Simulation summary

According to r2SCAN, a dilute In solute in Y2Ge5 in Pmmn has an indium heat of solution of 0.11 eV, a ΔH_sol(In) at saturation of 0.11 eV and a V(cell with one In solute) − V(pristine cell) of 8.3 Å^3.
According to r²SCAN+rVV10, the BiGaLaSb (130) surface in C222_1 has a work function Φ of 4.06 eV.
According to r2SCAN, Cr4AlCuS8 in F-43m has a formation energy of -1.07 eV/atom.
According to r2SCAN, Pt4YCaSi4 in P4mm has a formation energy of -1.09 eV/atom.
According to r2SCAN, AlZn3Ca4 in Pmm2 has a mass density of 3.01 g cm⁻³, a signed distance to the hull of all other phases (positive above) of 26 meV/atom, an atomization energy per atom of 2.29 eV/atom and a density of states at the Fermi level of 0.72 per eV per atom.
According to r2SCAN, V6O13 (hexavanadium tridecaoxide) in Fmmm has a mean atomic volume of 11.3 Å3/atom. Experimentally, V6O13 (Pc) has a volume of 11.54 Å³/atom (95 K, diffraction).
According to r2SCAN, Pt5Co4 in I4/mmm has a formation energy of -0.10 eV/atom.
At the r²SCAN, against HSE06's band edges level, interstitial Fe (Fe_i) in Ca6Ge2O in P2_1/c shows a position of the defect's donor level below E_CBM of 0.35 eV and a depth of the defect's deepest level from the nearer band edge of 0.35 eV.
According to r²SCAN+D4, monoclinic germanium arsenide in C2/m has a modulus of rigidity of 24 GPa and a Young's modulus of 57 GPa.
At the the study of a defect (r²SCAN, against HSE06's band edges) level, Fe on Zn's site in Zn3BeSe4 in P-43m shows a defect formation energy for a midgap Fermi level, minimized over the allowed atomic chemical potentials of 0.32 eV.
At the r2SCAN level, Bi4PbS7 in C2/m shows a formation energy of -0.45 eV/atom.
At the r²SCAN+rVV10 level, Ba2PBr in R-3m shows a magnetic moment per atom of 0.00 μ_B/atom.